* stannite-type CuZn₂GaS₄, -0.75% strain applied along the [001] axis: PET-OMat-S (machine-learned potential) strain energy 0.198 meV/atom, longitudinal stress in uniaxial tension (+) or compression (−) -0.438 GPa
* pyrite RuS2 [Pa-3], on the lattice of NiS2: DFT (PBEsol) average nearest-neighbor distance 2.219 angstrom, mean bond length between the Ru site and its 6 nearest neighbours 2.311 angstrom
* Ta₂Se₅ [#55]: DFT-LDA calculated direct band gap 0.570 eV
* Hf5ZrN6 [P-6m2], -3.6% biaxial strain in the (11-20) plane: r2SCAN meta-GGA calculated bandgap energy 0.00 eV
* LaLuCu2O4 [C2/m]: SevenNet-0 (machine-learned potential) (remark: without LO-TO splitting) top zone-centre optical mode 673 cm^-1
* ZrTiP2Cl2, sheet: r2SCAN meta-GGA (remark: doubtful: the gap is so narrow that the bands may be crossed or inverted) calculated direct band gap 0.482 eV
* VO₂ [#139]: DFT (PBEsol) atomic volume 23.1 Å³ per atom; vs measured: VO2 (P21/c): volume = 9.79 Å³/atom (diffraction)
* In₂Ga₃SbAs₄ [#160]: r2SCAN meta-GGA crystallographic density D_x 5.429 g cm⁻³, average nearest-neighbor distance 2.530 angstrom, unit-cell parameter a 4.195 angstrom, c-axis length 51.80 angstrom, mean bond length between the Sb site and its 4 nearest neighbours 2.709 angstrom
* In5AlAs6 [Cm], +1.5% uniaxial strain along [100]: r2SCAN meta-GGA longest In bond length in the first coordination shell 2.688 angstrom, average transverse strain -0.381 %
* BiTaP₂Cl₂ [#187]: rev-vdW-DF2 formation energy per atom 0.01 eV atom⁻¹
* GeSiO₄ [#186]: DFT (PBEsol) (remark: doubtful) unit-cell parameter a 5.434 angstrom, c-axis length 8.868 angstrom
* AlCu [#187], +2% strain applied along the [11̄00] axis: PET-MAD-S 1.6 (machine-learned potential) (remark: without LO-TO splitting) top zone-centre optical mode 312 cm^-1
* LiIn₅Te₈ [#5]: PET-OMat-S+D3(BJ) (machine-learned potential) formation energy per atom -0.36 eV atom⁻¹
* Mg₈S₇Se [#156], -1% strain applied along the [0001] axis: DFT (PBEsol) unit-cell parameter a 4.037 angstrom, c-axis length 25.93 angstrom, crystallographic density D_x 2.259 g cm⁻³, average nearest-neighbor distance 2.446 angstrom, shortest S nearest-neighbour distance 2.434 angstrom, longest S bond length in the first coordination shell 2.454 angstrom
* Hf₃NbS₈ [#10], -1.5% strain applied along the [010] axis: r2SCAN+D3(BJ) electronic density of states near the Fermi level (within about 0.4 eV) 0.225 states/eV per atom, strain energy 2.440 meV/atom, longitudinal stress in uniaxial tension (+) or compression (−) -2.360 GPa
* HfPtCl6 [P312], at 3 GPa: PBE+D3(BJ) atomic volume 21.1 Å³ per atom